Computed values

We ran DFT-r2SCAN on spinel HgAl$_2$S$_4$ (remark: without LO-TO splitting) and found that its highest phonon wavenumber at q = 0 (without LO–TO splitting) is 433 cm^-1.
We ran r2SCAN+rVV10 on zinc phosphorus triselenide (Zn$_2$P$_2$Se$_6$) [No. 12] (remark: without LO-TO splitting) and found that its highest phonon wavenumber at q = 0 (without LO–TO splitting) is 483 cm^-1.
When MnO(SO$_4$) [No. 62] is calculated with r2SCAN+U (remark: without LO-TO splitting), the highest phonon wavenumber at q = 0 (without LO–TO splitting) is 1212 cm^-1.
When Mn$_2$VO$_9$ [No. 4] is calculated with r2SCAN+U+rVV10 (remark: without LO-TO splitting), the highest phonon wavenumber at q = 0 (without LO–TO splitting) is 1077 cm^-1.
Measurements on LaTiO3 (Pnma) find a highest zone-centre phonon of 655 cm⁻¹ (300 K, polarized micro-Raman). We ran PBEsol+U on orthorhombic LaTiO3 [Pnma] (remark: without LO-TO splitting) and found that its highest phonon wavenumber at q = 0 (without LO–TO splitting) is 667 cm^-1.
When Ho$_6$WO$_{12}$ [No. 148] is calculated with DFT-r2SCAN (remark: without LO-TO splitting), the highest phonon wavenumber at q = 0 (without LO–TO splitting) is 801 cm^-1.
We ran DFT-r2SCAN on SrAl2O4 [P21] (remark: without LO-TO splitting) and found that its highest phonon wavenumber at q = 0 (without LO–TO splitting) is 898 cm^-1.
We ran DFT-r2SCAN on Ca$_3$Al$_2$(SeO$_3$)$_6$ [No. 167] (remark: without LO-TO splitting) and found that its highest phonon wavenumber at q = 0 (without LO–TO splitting) is 876 cm^-1.
We ran r2SCAN+rVV10 on Sr$_4$PBr$_5$ [No. 12] (remark: without LO-TO splitting) and found that its highest phonon wavenumber at q = 0 (without LO–TO splitting) is 245 cm^-1.
When Sr$_2$ScF$_7$ [No. 14] is calculated with DFT-r2SCAN (remark: without LO-TO splitting), the highest phonon wavenumber at q = 0 (without LO–TO splitting) is 516 cm^-1.
We ran r2SCAN+U on Ca$_2$Mn(PO$_4$)$_2$·2H$_2$O [No. 2] (remark: without LO-TO splitting) and found that its highest phonon wavenumber at q = 0 (without LO–TO splitting) is 3244 cm^-1.
When La3Ta2N6 [I4/mmm] is calculated with DFT-r2SCAN (remark: without LO-TO splitting), the highest phonon wavenumber at q = 0 (without LO–TO splitting) is 715 cm^-1.
We ran DFT-r2SCAN on KLi3B4O8 [R-3] (remark: without LO-TO splitting) and found that its highest phonon wavenumber at q = 0 (without LO–TO splitting) is 1451 cm^-1.
We ran r2SCAN+U on K$_2$Mn$_3$V$_2$O$_8$(CO$_3$) [No. 176] (remark: without LO-TO splitting) and found that its highest phonon wavenumber at q = 0 (without LO–TO splitting) is 1434 cm^-1.
We ran DFT-r2SCAN on Y4Zr3O12 [P1] (remark: without LO-TO splitting) and found that its highest phonon wavenumber at q = 0 (without LO–TO splitting) is 712 cm^-1.
We ran r2SCAN+U+rVV10 on Tl$_2$WCl$_6$ [No. 139] (remark: has imaginary modes; without LO-TO splitting) and found that its highest phonon wavenumber at q = 0 (without LO–TO splitting) is 357 cm^-1.